Computed values

Task: estimate the GGA-PBEsol result for WMoSe6 (P4/mmm).
Answer: density ρ 5.353 g/cc, nearest-neighbor distance averaged over all atoms 2.442 Å, cell parameter a 4.888 Å, c-axis lattice parameter 9.785 Å and mean Se-site bond distance (CN = 2) 2.445 Å

Task: estimate the PBE+D3(BJ) result for AlBNSb (P-6m2).
Answer: C<sub>44</sub> 4.68 GPa and VRH Poisson's ratio 0.304

Q: What does r²SCAN give for Ti<sub>4</sub>CN<sub>3</sub> (C2/m) (+1.5% (001) biaxial strain)?
A: The maximum first-shell bond length around carbon is 2.143 Å and the perpendicular strain ε<sub>⊥</sub> along the (001) normal is -0.757 %.

Q: What does GGA-PBEsol give for CoSe (P6<sub>3</sub>/mmc)?
A: The mean atomic volume is 13.9 Å³/atom.
As measured, it has a volume of 15.12 Å³/atom (diffraction).

Task: estimate the GGA-PBE result for YGa<sub>2</sub>N<sub>3</sub> (Cmcm).
Answer: computed energy gap 0.66 eV

Q: What does HSEsol give for Li4GeSiTe6 (Cm)?
A: The computed E<sub>g</sub> (direct) is 1.698 eV.

Task: estimate the r²SCAN+D3(BJ) result for TaMo<sub>3</sub>S<sub>8</sub> (Pmm2) (-2.4% [001] uniaxial strain).
Answer: cell parameter a 3.235 Å, b 12.23 Å, c-axis lattice parameter 5.436 Å, density ρ 5.598 g/cc, nearest-neighbor distance averaged over all atoms 2.397 Å and smallest first-neighbour distance of tantalum 2.425 Å

Task: estimate the GGA-PBE result for NbCu (R-3m).
Answer: density ρ 8.350 g/cc, nearest-neighbor distance averaged over all atoms 2.763 Å, cell parameter a 2.763 Å, c-axis lattice parameter 14.12 Å and mean Cu-site bond distance (CN = 6) 2.763 Å

Task: estimate the PET-OMAD-S+D3(BJ) (machine-learned potential) result for a freestanding sheet of SnPtSe<sub>4</sub> (uniaxially strained in-plane by +2.4%, normal to a shortest lattice vector, remaining dimensions unchanged).
Answer: strain energy E<sub>s</sub> 4.501 meV/atom and in-plane uniaxial stress (+ tensile, − compressive) 1.508 N/m

Q: What does GGA-PBEsol give for Ca<sub>5</sub>Ga<sub>2</sub>As<sub>6</sub> (Pbam) (remark: doubtful: it includes the strain energy of another functional's geometry)?
A: The heat of formation is -0.92 eV per atom.

Q: What does r²SCAN give for LaFeAl<sub>2</sub>O<sub>6</sub> (I-42m) (remark: not the ground state)?
A: The heat of formation is -2.85 eV per atom.

Task: estimate the LDA result for CdCl2-type NiCl<sub>2</sub> (-1.5% (0001) biaxial strain).
Answer: computed energy gap 0.37 eV
In experiments on unstrained NiCl2 (R-3m), the band gap is 4.7 eV.

Task: estimate the GGA-PBEsol result for Ge<sub>3</sub>As<sub>4</sub> (I-43d) (-0.8% (001) biaxial strain).
Answer: mean atomic volume 22.2 Å³/atom

Task: estimate the HSE06@PBE result for Mg3ZnS3Se (Pmm2) (-3% biaxial strain in the (001) plane).
Answer: computed E<sub>g</sub> (direct) 3.582 eV

Task: estimate the WC result for a freestanding sheet of NbSnSe<sub>4</sub>.
Answer: N(E) within ~0.2 eV of E<sub>F</sub> 0.451 states/eV per atom

Task: estimate the GGA-PBEsol result for Ta<sub>3</sub>NbSe<sub>16</sub>I<sub>2</sub> (F222) (+1% [001] uniaxial strain).
Answer: maximum first-shell bond length around tantalum 2.703 Å and average transverse strain -0.154 %

Q: What does GGA-PBEsol give for SrCuMnAs2 (I-4m2)?
A: The heat of formation is -0.53 eV per atom.

Q: What does HSE give for LuBi<sub>2</sub>O<sub>4</sub>Cl (P4/mmm)?
A: The computed E<sub>g</sub> (direct) is 2.674 eV.

Task: estimate the GGA-PBEsol result for Sc<sub>2</sub>Te<sub>3</sub> (C2/c) (+2% (001) biaxial strain) (remark: without LO-TO splitting).
Answer: ω<sub>max</sub>(Γ) 225 1/cm

Task: estimate the r²SCAN result for TiTaN<sub>2</sub> (R-3m).
Answer: heat of formation -1.50 eV per atom

Q: What does PET-OMAD-S (machine-learned potential) give for MgIr<sub>2</sub>O<sub>4</sub> (Fd-3m) (+1% (001) biaxial strain)?
A: The lowest zone-center optical phonon frequency (negative if imaginary) is 121.8 1/cm.

Task: estimate the GGA-PBE result for HfSiCSn (R3m) (at 3 GPa).
Answer: mean atomic volume 17.7 Å³/atom

Task: estimate the PET-OMat-S (machine-learned potential) result for Ti3TaAl8 (Imm2).
Answer: heat of formation -0.39 eV per atom

Q: What does r²SCAN give for hcp Ir (P63/mmc) (at 5 GPa)?
A: The N(E) within ~0.2 eV of E<sub>F</sub> is 1.128 states/eV per atom.